PBEsol predicts that AlB₄N₅ (#119) (biaxially strained by -1% in the (100) plane) has an atomic volume of 6.6 Å^3/atom.

BEEF-vdW predicts that Sr₂SnIrO₆ (#12) (remark: doubtful: it includes the strain energy of another functional's geometry) has a ΔH_f of -1.91 eV atom⁻¹.

AK13 predicts that molybdite (MoO₃) has a calculated band gap of 2.23 eV. Experimentally, it has a band gap of 2.8 eV (powder, diffuse reflectance).

PET-OMAD-S (machine-learned potential) predicts that TiMo₁₅ (#221) has a G_H of 89.04 GPa, a Young's modulus (Voigt–Reuss–Hill average) of 238.6 GPa, an elastic stiffness c11 of 411.4 GPa, an elastic stiffness c12 of 165.9 GPa, an elastic stiffness c44 of 71.67 GPa and a Hill-averaged Poisson ratio of 0.340.

PET-OMat-S (machine-learned potential) predicts that Sr₂PtAl (#160) (biaxially strained by -1.2% in the (0001) plane) has an atomic volume of 34.7 Å^3/atom.

PBEsol gives RhPt3 (Pm-3m) (+1.2% biaxial strain in the (001) plane) a N(E) within ~0.2 eV of E_F of 1.788 states/eV per atom, an average v_F of 3.472 10⁵ m/s, an E(ε) − E(0) of 4.042 meV per atom and a mean in-plane stress (negative in compression) of 3.597 GPa.

r2SCAN gives In4N3P (Cm) (+0.8% biaxial strain in the (001) plane) an atomic volume of 18.0 Å^3/atom.

HSE06 gives Zr₂Pt₂GaBi (#122) an average electron effective mass of 0.73 m_0.

r2SCANh predicts that C₅H₅ClIN (#11) (-1.5% uniaxial strain parallel to [001]) has a calculated band gap of 3.01 eV.

vdW-DF-C09 predicts that HfLi₄Zn (#216) has a ΔH_f of 0.28 eV atom⁻¹.

optB88-vdW gives LaPo (#225) an atomic volume of 36.4 Å^3/atom.

PBEsol predicts that AlGaTeSSe (Pc) (+2.25% shear strain between [100] and [010]) has a calculated minimum direct band gap of 1.865 eV.

r2SCAN+D3(BJ) gives C₅H₁₀N₁₀O₂ (#2) a directionally averaged hole effective mass (harmonic mean) of 4.401 m_0.

vdW-DF3-opt1 gives GaB2P2Sb (P3m1) (remark: doubtful: the gap is so narrow that the bands may be inverted) an average electron effective mass of 0.34 m_0.

PET-OMAD-S (machine-learned potential) predicts that Rb₂GeClBr₃ (#71) has a G_H of 8.42 GPa, a Young's modulus (Voigt–Reuss–Hill average) of 21.99 GPa, a Hill-averaged Poisson ratio of 0.306, a polycrystalline longitudinal sound velocity of 2.888 km/s, a v_t (polycrystal) of 1.528 km/s and an elastic Debye temperature θ_D of 156.8 K.

r2SCAN predicts that Co₃In₂ (#164) has a theoretical density of 8.416 g/cm³, a mean nearest-neighbour distance of 2.522 Å, a lattice parameter along the a axis of 4.106 Å, a unit-cell edge length c of 5.492 Å and a mean radius of the first coordination shell around the cobalt site of 2.610 Å.

LDA predicts that Pd₂Ge (#194) (keeping the Pd₂Sn lattice) has a N(E) within ~0.2 eV of E_F of 0.692 states/eV per atom.

HSE06 gives Mn2Ge (P63/mmc) (spins ferromagnetic) a N(E) within ~0.4 eV of E_F of 0.323 states/eV per atom, a spin polarization near the Fermi level of -27.30 % and a maximum atom-resolved spin moment of 3.506 Bohr magnetons.

HSE06 predicts that CsI₃ (#166) has a calculated band gap of 2.83 eV. As measured, CsI3 (Pnma) has a band gap of 1.79 eV (single crystal).

HISS gives Ca₄Ni₄Al (#12) (ε_biax = +1.5% in the (010) plane, all other strains zero) a calculated band gap of 0.00 eV.

vdW-DF-cx gives Pt2Pd3Ni3 (Pmmm) a calculated band gap of 0.00 eV.

HSE06+D3 predicts that C₂₆H₁₀F₂N₄S₂ (#2) (under an applied pressure of 4 GPa) has a calculated band gap of 0.90 eV.

LDA predicts that MnCoGe (#107) has a N(E) within ~0.2 eV of E_F of 0.821 states/eV per atom, an average v_F of 2.423 10⁵ m/s, a spin polarization near the Fermi level of 36.63 %, a maximum atom-resolved spin moment of 1.625 Bohr magnetons, a MCA energy (positive for easy-axis anisotropy) of 0.105 meV per atom and a MCA energy density (+ easy axis, − easy plane) of 1.496 MJ/m³. As measured, MnCoGe (hexagonal Ni2In-type, P63/mmc) has an ordered moment of 2.4 μB (for Mn, NMR).

PBEsol gives Sr₄TaVN₂O₆ (#38) (remark: doubtful) an average electron effective mass of 0.97 m_0.